Computed values

formula, symmetry, case, method, remark, result, experiment
Hf2S3O, P21, "-2.4% biaxial strain in the (100) plane, other dimensions held", HSE06@PBE, -, calculated minimum direct band gap 2.517 eV, -
4H-C, -, -, CHGNet 0.3.0 (machine-learned potential), -, cell volume per atom 6 Å³ per atom, C (Fd-3m): volume = 5.67 Å³/atom (diffraction)
intermetallic AuCu3Sn4, P2/m, -1.5% uniaxial strain along [100], SevenNet-l3i5 (machine-learned potential), -, cell volume per atom 20 Å³ per atom, -
Hg2STe, P3m1, +1% biaxial strain in the (0001) plane, r2SCAN meta-GGA, -, lattice strain perpendicular to the (0001) planes -0.840 %, -
SiC, P3m1, -, DFT (PBEsol), -, ρ_calc 3.216 g/cm3; average nearest-neighbor distance 1.886 Å; lattice parameter along the a axis 3.080 Å; lattice constant c 12.60 Å; min. NN distance for Si 1.885 Å, SiC (phase not stated): density = 3.2 g/cm³ (fibre)
Ce, Fm-3m, started as fcc, DFT (PBEsol), -, lattice parameter along the a axis 4.588 Å; ρ_calc 9.638 g/cm3; average nearest-neighbor distance 3.244 Å; min. NN distance for Ce 3.244 Å, "a = 4.82 Å (dense fcc (low-temperature), below 100 K); Ce (HCP, P63/mmc): density = 6.6893 g/cm³"
cadmium mercury zinc telluride Cd3HgZn2Te6, P3m1, -, optB88-vdW, -, cell volume per atom 34 Å³ per atom, -
AgLiS, Cmcm, -, MACE-MPA-0+D3(BJ) (machine-learned potential), -, min. optical phonon freq. at Γ (imag. as negative) 36.26 cm-1, -
NaNO2, Imm2, -1.6% uniaxial strain along [001], DFT (PBEsol), -, "ΔE vs. the undeformed cell 0.912 meV/atom; σ (uniaxial, tension positive) -1.070 GPa", -
Mg2ZrTiO6, I4mm, at 5 GPa, DFT-LDA, -, calculated bandgap 2.7 eV, -
VMoP2I2, P-6m2, at 0.5 GPa, r2SCAN meta-GGA, -, "near-Fermi-level density of states (DOS, window half-width ≈ 0.2 eV) 0.426 states/eV per atom; DOS spin polarization near EF 96.96 %; maximum atom-resolved spin moment 1.671 μB", -
wurtzite ZnSe, P63mc, -, DFT (PBE), -, B0 58 GPa, "ZnSe (zincblende, F-43m): bulk modulus = 62 GPa (ultrasonic)"
In4S5Se, C2, at 4 GPa, MS2, -, calculated bandgap 0.9 eV, -
chromium niobium oxide CrNbO4, Cmmm, no spin, r2SCAN meta-GGA, doubtful: it includes the strain energy of another functional's geometry, energy referenced to the state obtained from a ferromagnetic (FM) initial guess 2335 meV per Cr atom, -
magnesium zinc oxide Mg5ZnO6, C2/m, -2% biaxial strain in the (001) plane, rigid-ion Morse (force field), -, cell volume per atom 9 Å³ per atom, -
PtFe, Pm-3m, on the lattice of CoFe, EAM (force field), -, polycrystalline longitudinal elastic wave velocity vl 5.411 km s⁻¹; polycrystalline shear wave velocity 2.489 km s⁻¹; Debye temperature derived from elastic moduli 371.2 K, "unstrained PtFe (L1_0, P4/mmm): Debye temperature = 340 K (correlated Debye model)"
barium tin sulfide Ba3SnS5, I4/mcm, +1% biaxial strain in the (001) plane, DFT (PBEsol), -, lattice strain perpendicular to the (001) planes -0.914 %, -
gallium aluminum antimonide GaAlSb2, P3m1, -0.5% biaxial strain in the (10-10) plane, DFT (PBEsol), -, calculated minimum direct band gap 0.393 eV, -
antifluorite Mg2Ge, -, -, r2SCAN+D3(BJ), -, cell volume per atom 21 Å³ per atom, -
niobium tungsten titanium oxide NbWTi2O8, Pm, +1.2% biaxial strain in the (100) plane, PET-OMat-S (machine-learned potential), -, cell volume per atom 12 Å³ per atom, -
magnesium tin oxide MgSnO2, Imma, -, AM05, -, CBM effective mass 0.30 m0, -
copper indium gallium oxide Cu2InGaO4, P-3m1, +2.4% uniaxial strain along [1-100], HSE06 hybrid DFT, -, calculated bandgap 1.8 eV, -
WTaTe4, -, "sheet, -1.5% biaxial strain in its plane", DFT (PBE), -, average nearest-neighbor distance 2.782 Å; distance between the outermost atomic planes 4.338 Å; shortest Ta nearest-neighbour distance 2.768 Å; maximum distance from Ta to its first-shell neighbors 2.904 Å, -
KRbBrI, P4/mmm, "+3.6% biaxial strain in the (001) plane, other dimensions held", PBE0, -, calculated minimum direct band gap 5.550 eV, -